First-principles data

Zr₆AlTe₂ in P6̄2m was studied in r2SCAN, where its zirconium phonon band centre equals 142 cm-1, its aluminum phonon band centre equals 307 cm-1 and its tellurium phonon band centre equals 131 cm-1.
dolomite-type SrSn(BO₃)₂ was studied in r2SCAN, where its Raman shift Δν̃ of the most intense peak equals 426 cm-1, its percentage of the total Raman spectral area in the strongest line equals 65, its scattering efficiency of the strongest Raman-active phonon equals 100 ×10⁻⁹ per cm per sr, its Raman scattering efficiency integrated over the whole spectrum equals 160 ×10⁻⁹ per cm per sr and its isotropic average of the electronic dielectric tensor equals 3.01.
CuGe₂P₃ in Imm2 was studied in r2SCAN, where its specific heat c at T = 300 K equals 0.438 J g⁻¹ K⁻¹.
La₂Ni₂In in P4/mbm was studied in r2SCAN, where its ω_max equals 146 cm-1, its average phonon frequency equals 91 cm-1, its Debye temperature θD from the average phonon frequency equals 175 K, its maximum phonon gap equals 0 cm-1, its E_ZPE equals 16.9 meV per atom and its constant-volume specific heat capacity at 298 K equals 0.240 J g⁻¹ K⁻¹. Measurements on La2Ni2In (P4/mbm) find a Debye temperature of 226 K (tetragonal Mo2FeB2 type, single crystal, calorimetric, specific heat).
ScPdGa in Pnma was studied in r2SCAN, where its (1/ρ)(dρ/dT) at 300 K equals 0.35 % per K, its ρ(77 K) equals 8.2 μΩ·cm, its electrical resistivity ρ at 300 K of a 8 nm wire oriented along the most favourable of the three axes equals 43 μΩ·cm, its 300 K current-weighted mean free path of conduction electrons equals 4.0 nm, its transport relaxation time τtr (Drude model, 300 K) equals 5.8 fs and its electronic heat conductivity λe at 300 K by the Wiedemann–Franz–Lorenz law equals 19 W m-1 K-1.
K₂Mg(SeO₃)₂ in R3̄m (at T = 300 K) was studied in r2SCAN, where its third-order anharmonic force in classically sampled thermal configurations as a percent of the harmonic force equals 17, its four-phonon scattering as a percentage of all scattering of heat-carrying phonons equals 25 and its Wigner coherence term as a percentage of total κL equals 17.
Within r²SCAN with spin–orbit coupling, conduction electrons in La₂SnS₅ in Pbam (remark: The undoped crystal's own electrons and holes change the coefficient by 10 μV/K or more up to 10¹⁹ per cm³ at 600 K and up to 10¹⁹ at 900 K, and the second set's often at heavier doping and lower temperature too. Those values hang on the gap, and on giving electrons and holes the same relaxation time. r2SCAN usually makes a gap too narrow. HSE06 gives these bands a gap of 0.60 eV) is found to have a thermopower S with 1e+18 carriers/cm³ at 900 K of -80 uV/K, a thermopower S with 1e+19 carriers/cm³ at 900 K of -118 uV/K and a thermopower S with 1e+20 carriers/cm³ at 900 K of -119 uV/K.
ordered CdTe₀.₂S₀.₈ in R3m (at T = 300 K) was studied in r²SCAN+rVV10, where its lattice contribution to the thermal conductivity equals 3.6 W m-1 K-1, its isotope-pure lattice thermal conductivity (LTC) equals 3.7 W m-1 K-1, its lattice thermal conductivity at a crystallite size of 100 nm equals 2.5 W m-1 K-1, its lattice thermal diffusivity equals 2.5 mm²/s, its volumetric heat capacity at constant volume equals 1.45 MJ/(m³ K) and its heat-capacity-weighted mean anharmonic linewidth relative to frequency (%) equals 1.6.